First-principles data

Nb3AlN (space group Cmcm), (110) surface | r2SCAN | surface energy 2.54 J/m^2
Hg2WO4 (space group C2/c) | HSE06 | formation energy per atom -1.36 eV per atom [lab value: Hg2WO4 (phase not stated): formation enthalpy -958 kJ/mol (298 K)]
orthorhombic Cu₂CdSiS₄ (space group Pmn2₁), (010)-oriented surface | the study of adsorption in HSE06+D4 (starting from r²SCAN's structures) | adsorption energy of hydrogen from HSE06 with the D4 dispersion correction 1.53 eV
tetragonal Ta₂Ru₃Cd (space group P4/mmm) | r2SCAN | density ρ 13.39 g/cm3 | E_hull (compound itself excluded from the hull) -32 meV/atom | cohesive energy (E_coh) 6.35 eV per atom | total DOS at the Fermi energy 0.25 per eV per atom
orthorhombic Zr₃WN₆ (space group Cmc2₁) | r2SCAN | static relative permittivity 25.4
orthorhombic LaNiGe₂ (space group Cmcm) | r2SCAN | G 56 GPa | Young's modulus 142 GPa
cubic ordered Hg₀.₂₅Cd₀.₇₅S (space group P-43m), face: (1 0 0) | r²SCAN+rVV10 | γ_(100) for the most stable termination 0.36 J/m^2
tetragonal SrCu₂Sb₂ (space group I4/mmm) | r2SCAN | mean atomic volume 23.0 Å³/atom
orthorhombic CaMg₂₈FeCr₂O₃₂ (space group Fmmm) | HSE06 | theoretical VBM–CBM gap 2.62 eV
cubic CuSi₂ (space group Fm-3m) | r2SCAN | formation energy per atom 0.25 eV per atom
trigonal Y₂Sc₄O₉ (space group P-3c1) | r2SCAN | G 77 GPa | Young's modulus 202 GPa
monoclinic LuYO₂(O₂) (space group Cm) | an estimate of Ce³⁺'s light (PBEsol ΔSCF and a learned potential's force constants, scaled to measurement) | predicted energy of the 5d–4f luminescence of Ce³⁺ 2.54 eV
tugarinovite (MoO₂), non-spin-polarized | r²SCAN0 | theoretical lowest direct bandgap 1.26 eV | density ρ 6.62 g/cm3 [lab value: MoO2 (P21/c): density 6.47 g/cm³ (given as specific gravity)]
triclinic Ti₁₆Ge₈Si₂₄C (space group P1), non-spin-polarized | r2SCAN | mean atomic volume 14.2 Å³/atom
orthorhombic HfNbB₂ (space group Amm2), (001)-oriented surface | r²SCAN+rVV10 | surface energy 2.86 J/m^2
cubic Hf₂OsIr (space group Fm-3m), (110)-oriented surface | r²SCAN+rVV10 | surface energy 2.13 J/m^2